DFT results

A neutral Si vacancy (site 2 of 4) in TaSi2C3 [P3m1] (48-atom cell, from the pure elements) was studied in PET-MAD-S 1.6 (machine-learned potential), where its formation energy equals 6.82 eV. A neutral vacant germanium site (site 4 of 5) in monoclinic SiGe5N8 [Pm, #6] (28-atom cell) was studied in HSEsol, where its calculated max. energy gap near E_F equals 1.562 eV, its calculated occupied-unoccupied gap equals 0.000 eV, its M_tot per cell equals 4 μB and its largest atomic spin magnetic moment equals 0.802 μB. Within DFT-HSE06, a sheet of r-BN [R3m] (3 layers) (remark: doubtful) is found to have an ionization energy of 6.68 eV. A neutral vacant zinc site (site 2 of 3) in rhombohedral Cd2Zn3S3Te2 [R3m, #160] (30-atom cell, from the pure elements) was studied in SevenNet-l3i5 (machine-learned potential), where its formation energy equals 2.53 eV. The (100) surface of InAl2PAs2 [Imm2] (8.2 Å film) was studied in PBE+D4, where its electron affinity (EA) equals 4.12 eV. Within rev-vdW-DF2, a sheet of CdMnCl4 [P2/m] (1 layer) is found to have an average nearest-neighbor distance of 2.559 Å, an out-of-plane distance between the outermost atoms of 2.889 Å, a unit cell dimension a of 3.744 Å and a b-axis lattice constant of 6.522 Å. tetragonal RuCuAl4 [P4/mmm, #123] was studied in SevenNet-0 (machine-learned potential), where its lowest Γ-point phonon frequency excluding acoustic modes (imaginary reported as negative) equals 85.94 cm^-1. Measurements on InP (F-43m) find a Poisson's ratio of 0.36, a longitudinal speed of sound of 5.13 km/s (zincblende, 300 K), a transverse speed of sound of 3.1 km/s and a Debye temperature of 420 K. zincblende InP [F-43m, #216] was studied in DFT-PBEsol, where its ν_H equals 0.292, its longitudinal acoustic velocity (polycrystalline average) equals 4.772 km/s, its aggregate shear-wave velocity V_S equals 2.588 km/s and its Debye temperature derived from elastic moduli equals 292.5 K. Within PW91, a (11-20)-oriented surface of trigonal GeSi5 [P3m1, #156] (5.9 Å film, hydrogen-capped) is found to have an ionization energy of 4.89 eV. A neutral vacant aluminum site (site 2 of 2) in trigonal InAl2Sb3 [P3m1, #156] (24-atom cell, from the pure elements) was studied in MACE-MPA-0 (machine-learned potential), where its formation energy equals 1.48 eV. Within PBE+D3, monoclinic Ga4Se2STe3 [Cm, #8] (remark: doubtful: it includes the strain energy of another functional's geometry) is found to have an enthalpy of formation of -0.36 eV/atom. hexagonal Ta2NbN3 [P-62c, #190] was studied in DFT-PBE, where its DOS near E_F (about ±0.4 eV) equals 0.112 states/eV per atom. Tin incorporated on the indium sublattice (site 2 of 2) in rhombohedral ScInO3 [R-3, #148] (12.5% Sn) was studied in revTPSS, where its calculated max. energy gap near E_F equals 2.753 eV and its calculated occupied-unoccupied gap equals 0.000 eV. Within DFT (LDA), Sn2Ge6TeSSe6 [Cm] (remark: doubtful) is found to have an electron band mass of 0.17 m₀. Within PBE0@PBE, a 2D sheet of monoclinic W2S3Se [P2/m, #10] (2 layers) is found to have an ionization energy of 5.50 eV. Within SevenNet-0 (machine-learned potential), monoclinic GaAl3As2Sb2 [Pm, #6] is found to have an enthalpy of formation of -0.30 eV/atom. The (100) surface of Cu3Al [Pmmn] (8.5 Å film) was studied in SevenNet-0 (machine-learned potential), where its γ_surf equals 1.16 J/m2. A 2D sheet of monoclinic Zr3S4Se2 [C2/m, #12] (2 layers) was studied in DFT (LDA), where its calculated E_gap equals 0.49 eV. Within DFT-PBEsol, niobium incorporated on the titanium sublattice in orthorhombic HfTiO4 [P2_12_12, #18] (1 in 4) is found to have a substitution energy E_sub of 1.60 eV. A (11-20)-oriented surface of hexagonal MgZnNF [P-6m2, #187] (7.0 Å film) was studied in PBEsol+D3 (remark: doubtful: it includes the strain energy of another functional's geometry), where its γ_surf equals 0.82 J/m2. Silicon incorporated on the germanium sublattice in ilmenite-type ZnGeO3 [R-3, #148] (1 in 8) was studied in HSE06@PBE, where its calculated max. energy gap near E_F equals 4.451 eV and its calculated occupied-unoccupied gap equals 4.451 eV. Within DFT-PBEsol, trigonal TiSiC2 [P3m1, #156] is found to have an enthalpy of formation of -0.14 eV/atom. A (11-20)-oriented surface of trigonal PbZnSSe [P3m1, #156] (3.9 Å film) was studied in DFT-PBEsol (remark: doubtful: the cells may differ in a second way, such as a distortion that only some of them made, so their differences needn't come from the stated change), where its electron affinity (EA) equals 2.46 eV. Within DFT-PBE, a (100)-oriented surface of monoclinic AlNbO4 (11.7 Å film) is found to have an ionization energy of 7.65 eV. When YAlO3 (P63/mmc) is measured, the volume is 12.34 Å³/atom (diffraction). cubic perovskite YAlO3 was studied in DFT-r2SCAN, where its volume per atom equals 10.0 Å³/atom. Within DFT-PBEsol, the (11-20) surface of MnFeNi [P3m1] (4.9 Å film) (remark: doubtful) is found to have a γ_surf of 3.23 J/m2. Within PET-OMat-S (machine-learned potential), a neutral nitrogen interstitial in trigonal Hf2ZrCN2 [P3m1, #156] (24-atom cell, from the pure elements) is found to have a formation energy of 2.52 eV. Within DFT-PBE, a neutral vacant titanium site in rhombohedral TiAl3O6 [R3, #146] (40-atom cell, from the pure elements) (remark: doubtful: it includes the strain energy of another functional's geometry) is found to have a formation energy of 1.06 eV. Within WC, cubic ScAg2Al [Fm-3m, #225] is found to have a DOS near E_F (about ±0.2 eV) of 0.392 states/eV per atom and a ⟨v_F⟩ of 6.102 10⁵ m/s. Bismuth incorporated on the selenium sublattice (site 1 of 4) in monoclinic Pt3TeSSe4 [Cm, #8] (1 in 12) was studied in rev-vdW-DF2, where its DOS near E_F (about ±0.4 eV) equals 0.294 states/eV per atom. Within SCAN, triclinic Zn6Ga2AlBN8 [P1, #1] is found to have a calculated E_gap of 1.01 eV. Within MACE-MPA-0 (machine-learned potential), SrMgInAg [I4/mmm] is found to have an enthalpy of formation of -0.19 eV/atom.